First-principles data

1. orthorhombic vanadium monoselenide (space group Cmcm), 8 GPa: mBJ magnetic moment per atom 0.00 μB per atom
2. rock salt scandium bismuthide, uniaxially strained by +1% along [111]: DFT-PBEsol electronic DOS in a window of about ±0.2 eV centered on the Fermi energy 0.199 states/eV per atom, mean carrier speed at the Fermi energy 6.437 10⁵ m/s, E(ε) − E(0) 0.493 meV/atom, uniaxial stress σ (positive in tension) 0.608 GPa
3. W3MoS3Se5 (space group Cm), +1.6% biaxial strain in the (100) plane: RPBE computed energy band gap 0.72 eV
4. Ba3CoRhO6 (space group C2/c): PBE+U computed E_CBM − E_VBM over the mesh k-points only (may exceed the true Eg, taken as 0 if below 0.1 eV) 0.00 eV
5. tetragonal hafnium germanate (space group P-42_1m): MACE-MPA-0+D3(BJ) (machine-learned potential) bulk elastic modulus 198 GPa [lab value: HfGeO4 (I41/a): bulk modulus = 242 GPa (high-pressure angle-dispersive powder X-ray diffraction)]
6. trigonal Cu2ZnSiO4 (space group P-3m1): DFT-PBE lattice constant a 2.951 Å, unit-cell edge length c 11.81 Å, D_calc 5.306 g/cm³, mean distance to the closest neighbouring atom 1.873 Å
7. orthorhombic Mo3ZrN2 (space group Amm2), 15 GPa: DFT-PBEsol electronic DOS in a window of about ±0.2 eV centered on the Fermi energy 0.607 states/eV per atom
8. orthorhombic FeNiB2 (space group Amm2), ε = +2% along [010], all other strain components zero: AM05 magnetic moment per atom 0.23 μB per atom